Ag₂HgGeTe₂S₂ in C2 | MACE-MPA-0 (machine-learned potential) | cell volume per atom: 28 Å3/atom
ordered Sn₀.₁₂₅Si₀.₃₇₅Ge₀.₅ in R3m | DFT (PBEsol) | cell volume per atom: 23 Å3/atom
ScZrAl in I4mm | r2SCAN meta-GGA | cell volume per atom: 21 Å3/atom
ordered K₁.₅Na₀.₅Mo₀.₅W₀.₅O₄ in P3m1, +1% [112̄0] uniaxial strain | r2SCAN meta-GGA | cell volume per atom: 17 Å3/atom
LiScSTe in P3m1 | DFT (PBEsol) | cell volume per atom: 23 Å3/atom
β-Sn | OFR2 | cell volume per atom: 27 Å3/atom; vs lab value: volume = 27.05 Å³/atom (diffraction)
Mg₃Zr₂ in R3̄m | r2SCAN meta-GGA | cell volume per atom: 23 Å3/atom
AgGaCl₃Br in P1 | PET-OMAD-S (machine-learned potential) | cell volume per atom: 30 Å3/atom
AlB₅N₆ in P3m1, P = 10 GPa | GFN1-xTB (tight binding) | cell volume per atom: 7 Å3/atom
Al₅P₂As₂Bi in R3m | r2SCAN meta-GGA | cell volume per atom: 23 Å3/atom
B2 TiRu in Pm3̄m | MACE-MPA-0 (machine-learned potential) | cell volume per atom: 15 Å3/atom; vs lab value: volume = 14.42 Å³/atom (diffraction)
zinc-blende CdS, (111)-plane biaxial strain: +2% | PET-MAD-S 1.6 (machine-learned potential) | cell volume per atom: 26 Å3/atom; vs lab value: unstrained CdS (F-43m): volume = 24.81 Å³/atom (diffraction)
EuCa₃Zn₂ in P4mm | DFT (PBEsol) | cell volume per atom: 29 Å3/atom
ZrNb₃Ti₄Ge₄ in Amm2 | PET-OMat-S (machine-learned potential) | cell volume per atom: 17 Å3/atom
MnGa in P2₁3 | r²SCAN+rVV10 | cell volume per atom: 14 Å3/atom
PbCO₂Cl in C2/m, (010)-plane biaxial strain: +2% | r2SCAN meta-GGA | cell volume per atom: 17 Å3/atom